Calculated properties

Task: estimate the rev-vdW-DF2 result for MoAgP2Se6 (C2, no. 5).
Answer: density 5.171 g/cm³, mean distance to the nearest neighbour 2.337 Å, lattice constant a 6.396 Å, lattice constant b 11.11 Å, lattice constant c 6.988 Å and β of the conventional cell 106.9 °

Q: What does EAM (force field) give for W3Mo5 (Im-3m, no. 229)?
A: The volume is 15.8 Å³ per atom.

Q: What does MACE-MPA-0 (machine-learned potential) give for Pb2SeTe (P4mm, no. 99) (+0.5% uniaxial deformation along [001])?
A: The energy relative to the unstrained cell is 0.146 meV/atom and the uniaxial stress, positive in tension is 0.281 GPa.

Task: estimate the PBE result for Al2GaYO6 (R32, no. 155) (+3% biaxial strain parallel to (0001), zero out-of-plane strain).
Answer: computed smallest direct gap 2.158 eV

Task: estimate the PBEsol result for Ni2Co3Mn3N2 (Pmmm, no. 47).
Answer: density 8.017 g/cm³, mean distance to the nearest neighbour 1.989 Å, lattice constant a 3.650 Å, lattice constant b 3.686 Å and lattice constant c 7.497 Å

Task: estimate the PBE result for VZr2 (P-6m2, no. 187) (at the lattice parameters of Ti2V).
Answer: density of states within about 0.2 eV of the Fermi level 1.085 states/eV per atom and mean Fermi velocity 3.108 10⁵ m/s

Q: What does PET-OMAD-S (machine-learned potential) give for Zn4W3Nb3 (Amm2, no. 38)?
A: The bulk modulus is 205 GPa.

Q: What does PET-MAD-S 1.6+D3(BJ) (machine-learned potential) give for Ta2O5 (Cmmm, no. 65) (+1.6% uniaxial deformation along [100])?
A: The volume is 13.8 Å³ per atom.
In experiments on unstrained Ta2O5 (Pmmm), the volume is 12.73 Å³/atom (diffraction).

Task: estimate the PBE+D3(BJ) result for Al6AsP2Sb3 (Cm, no. 8).
Answer: computed smallest direct gap 0.366 eV

Q: What does r²SCAN give for VTiCN (P4/mmm) (+2% uniaxial strain along [001], other dimensions held)?
A: The density of states within about 0.2 eV of the Fermi level is 0.534 states/eV per atom and the mean Fermi velocity is 4.939 10⁵ m/s.

Q: What does SevenNet-0 (machine-learned potential) give for Mg7MnAs4 (P-42m) (at 2 GPa) (remark: doubtful: it relaxed to a cell whose proportions differ from the given one's by over 8%)?
A: The volume is 21.7 Å³ per atom.

Q: What does PBEsol give for SnNi2Nb8Si (P422, no. 89) ((110) biaxial strain, ε = +2.25%)?
A: The lattice constant a is 6.265 Å, the lattice constant c is 5.164 Å, the density is 8.259 g/cm³, the mean distance to the nearest neighbour is 2.575 Å, the shortest distance from Sn to its first shell of neighbours is 2.582 Å and the longest distance from Sn to its first shell of neighbours is 2.848 Å.